compound, space group, system, method, calculated VBM–CBM gap [eV], experiment
MgS3Se2Zn4, R3m, -, HSE06, 2.73, -
lithium copper silicide Li4CuSi, P4/mmm, keeping the Au4CuSi lattice, AM05, 0.00, -
magnesium cobalt platinum antimonide Mg2CoPtSb2, P-4m2, -, HISS, 0.00, -
scandium indium nitride Sc4InN5, Immm, -, HISS, 2.26, -
GaAl6Sb7, I-4m2, -, PBEsol, 0.89, -
Y-In-Al compound Y2InAl, Amm2, -, HSE06, 0.00, -
CsHS3, P21, -, PBE0, 3.62, -
Mg-Hf-Zr-Pd compound MgHfZrPd, P4mm, -, HSE06, 0.00, -
bismuth gallium oxide BiGaO3, Pmc21, -, PBEsol, 2.42, -
zirconium niobium arsenide ZrNbAs, I4/mmm, "biaxial ε∥ = -0.8%, (001) plane", HSE06, 0.00, -
sphalerite (SZn), -, "(110) biaxial strain, ε∥ = +2%, ε⊥ = 0", DD-PBE0, 3.13, "unstrained SZn (zincblende, F-43m): band gap = 3.66 eV (300 K)"
B3N4Sc, Pm, -, HSE06, 1.97, -
potassium cadmium arsenide K4CdAs2, R-3m, keeping the K4CdP2 lattice, M06-2X, 2.91, -
scandium potassium sulfide ScKS2, R-3m, -, PBEsol+SOC, 1.65, -
La2Cu2Sn, Cmmm, -, PBEsol, 0.00, -
Sn, Fm-3m, -, LAK, 0.00, Sn (Fd-3m): band gap = 0 eV (at an unstated temperature)
HNaS, I4/m, "biaxial ε∥ = +1.2%, (001) plane", evGW0@r2SCAN, 5.35, -
CSe, P213, -, rev-vdW-DF2, 0.98, -
In4Se5S, Cm, -, optB88-vdW, 0.55, -
scandium carbide Sc2C, P-3m1, -, WC, 0.00, -
aluminum sulfide Al2S3, C2/m, "biaxial ε∥ = -1%, (001) plane", r2SCAN-L, 2.53, unstrained Al2S3 (wurtzite): band gap = 4.1 eV (298 K)
Mo-Ru-Zn compound MoRu2Zn, Fm-3m, at 10 GPa, HISS, 0.00, -
In6N3PAs2, P31m, at 2 GPa, HSE06, 0.00, -
Zr-Co-Ni compound Zr2CoNi, P21/m, "biaxial ε∥ = +0.5%, (001) plane", HSE06, 0.00, -
Rh3Sb, Pm-3m, "biaxial ε∥ = +2.4%, (001) plane", HSE06, 0.00, -
SrMgAl3, I-4m2, -, HSE12, 0.00, -
HP3-S2Si, -, -, AM05, 3.11, -
titanium vanadium tin oxide TiVSn2O8, Immm, -, HSE06, 3.00, -
sodium silver gold carbide Na3Ag2AuC6, C2/m, -, HSE06, 2.09, -
Br3CaPZn2, Pm, -, evGW0@r2SCAN, 3.51, -
scandium copper oxide Sc3CuO6, P-1, "biaxial ε∥ = +3%, (010) plane", LDA, 0.49, -
2H-CuO2Y, P63/mmc, "biaxial ε∥ = -1.6%, (10-10) plane", r2SCAN, 2.89, unstrained CuO2Y (phase not stated): optical gap = 3.5 eV